Calculated properties

Measurements on ScCuO2 (R-3m) find an optical gap of 3.88 eV (3-layer polytype, powder, UV-vis absorption spectra).
Q: What does GW (G0W0@r2SCAN) give for 3R-ScCuO₂?
A: The computed largest E_g near the Fermi energy is 3.411 eV and the computed energy gap between occupied and unoccupied states is 3.411 eV.

Q: What does evGW0@r2SCAN give for a neutral vacancy on the titanium sublattice (site 2 of 3) in SrPb₂Ti₃O₉ [No. 6] (supercell of 30 atoms)?
A: The computed largest E_g near the Fermi energy is 2.548 eV and the computed energy gap between occupied and unoccupied states is 2.548 eV.

Measurements on WTe2 (6-layer polytype, Pmn21) find a band gap of 0.03 eV (film, doped, 2 layers, 10 K, ARPES).
Q: What does HISS give for 2H-tungsten(IV) telluride?
A: The computed largest E_g near the Fermi energy is 1.268 eV and the computed energy gap between occupied and unoccupied states is 1.268 eV.

Task: estimate the HSE06 result for a neutral O vacancy (site 2 of 2) in MgCO3 [P321] (45-atom cell).
Answer: computed largest E_g near the Fermi energy 5.149 eV and computed energy gap between occupied and unoccupied states 5.149 eV

Task: estimate the SCAN+rVV10 result for RbIn₅S₈ [No. 12].
Answer: computed largest E_g near the Fermi energy 1.849 eV and computed energy gap between occupied and unoccupied states 1.849 eV

Task: estimate the HSE06+D3(BJ) result for NbSe₂Cl₂ [No. 2].
Answer: computed largest E_g near the Fermi energy 1.876 eV and computed energy gap between occupied and unoccupied states 1.876 eV

In experiments on undoped LiNbO3 (R3c), the band gap is 4.0 eV (approximate).
Q: What does DD-r2SCANH give for Zn substituting for Nb in ilmenite-type LiNbO3 [R-3] (25% Zn) (remark: doubtful)?
A: The computed largest E_g near the Fermi energy is 3.171 eV.

Q: What does r2SCAN give for a neutral Mn vacancy in HMnNiO3 [Cmc21] (24-atom cell)?
A: The computed largest E_g near the Fermi energy is 0.601 eV and the computed energy gap between occupied and unoccupied states is 0.601 eV.